Task: estimate the MACE-MPA-0 (machine-learned potential) result for AlScCTe (R3m, no. 160).
Answer: mean atomic volume 21.3 Å^3/atom

In the lab, BaTiO3 (Pm-3m) shows a volume of 13.14 Å³/atom (298 K, diffraction).
Q: What does PET-OMAD-S (machine-learned potential) give for cubic BaTiO3 (Pm-3m)?
A: The mean atomic volume is 12.6 Å^3/atom.

Q: What does DFT-PBE give for Ga2InSc3N6 (R3, no. 146)?
A: The mean atomic volume is 13.8 Å^3/atom.

Task: estimate the WC result for ordered In1.5Ga0.5O3 (R3, no. 146).
Answer: mean atomic volume 12.2 Å^3/atom

As measured, CdSO4 (Pmn21) has a volume of 12.12 Å³/atom (diffraction).
Task: estimate the DFT-PBE result for alpha-CdSO4 (Pmn21).
Answer: mean atomic volume 13.1 Å^3/atom

Task: estimate the r2SCAN+D3(BJ)-ATM result for orthorhombic MgGeN2.
Answer: mean atomic volume 11.6 Å^3/atom

Experimentally, InCuS2 (I-42d) has a volume of 21.22 Å³/atom (diffraction).
Q: What does DFT-PBEsol give for chalcopyrite InCuS2?
A: The mean atomic volume is 20.8 Å^3/atom.

Task: estimate the MACE-MPA-0 (machine-learned potential) result for ordered Mg0.25Hg0.25Zn0.5O (P3m1, no. 156).
Answer: mean atomic volume 13.7 Å^3/atom

Q: What does PET-OMat-S (machine-learned potential) give for SnGeSb2Te5 (Cm)?
A: The mean atomic volume is 33.7 Å^3/atom.

Task: estimate the DFT (LDA) result for AgW2 (Fmmm, no. 69).
Answer: mean atomic volume 15.6 Å^3/atom

Q: What does PBE+D3(BJ) give for ordered Al0.25In0.25Ga0.5P (I-42m, no. 121)?
A: The mean atomic volume is 21.8 Å^3/atom.

Task: estimate the MACE-MPA-0+D3(BJ) (machine-learned potential) result for W3MoS4Te3Se (Pm).
Answer: mean atomic volume 20.4 Å^3/atom

Task: estimate the DFT-PBEsol result for SnZrTi2O8 (I-4, no. 82).
Answer: mean atomic volume 10.6 Å^3/atom

In the lab, NbN (Fm-3m) shows a volume of 10.57 Å³/atom (diffraction).
Task: estimate the DFT-PBE result for NbN (I41md, no. 109).
Answer: mean atomic volume 10.9 Å^3/atom

Q: What does PET-OMat-S (machine-learned potential) give for CoBa2HgO4 (P4/mmm, no. 123)?
A: The mean atomic volume is 19.3 Å^3/atom.

Task: estimate the DFT (LDA) result for InGaSe2 (R3m).
Answer: mean atomic volume 26.0 Å^3/atom

Measurements on GaTi3 (P63/mmc) find a volume of 16.54 Å³/atom (diffraction).
Task: estimate the DFT-PBEsol result for D019 GaTi3 (P63/mmc, no. 194).
Answer: mean atomic volume 15.7 Å^3/atom

Q: What does PET-OMAD-S (machine-learned potential) give for Al4AsN3 (Pm-3m, no. 221)?
A: The mean atomic volume is 11.0 Å^3/atom.

Q: What does MACE-MPA-0+D3(BJ) (machine-learned potential) give for Sb2SeS2 (Pnma)?
A: The mean atomic volume is 25.1 Å^3/atom.

Q: What does MACE-MPA-0 (machine-learned potential) give for ordered Ba0.5Sr0.5HfO3 (Fm-3m, no. 225)?
A: The mean atomic volume is 14.5 Å^3/atom.

As measured, InY2 (P63/mmc) has a volume of 28.26 Å³/atom (diffraction).
Q: What does MACE-MPA-0 (machine-learned potential) give for InY2 (P63/mmc, no. 194)?
A: The mean atomic volume is 28.3 Å^3/atom.

When SnCoNb (F-43m) is measured, the volume is 17.53 Å³/atom (diffraction).
Q: What does DFT-PBEsol give for SnCoNb half-Heusler?
A: The mean atomic volume is 17.0 Å^3/atom.

Q: What does SevenNet-l3i5 (machine-learned potential) give for ZrTi4N5 (Immm)?
A: The mean atomic volume is 10.2 Å^3/atom.

Task: estimate the DFT-r2SCAN result for GaIn2P3 (Cm, no. 8).
Answer: mean atomic volume 23.8 Å^3/atom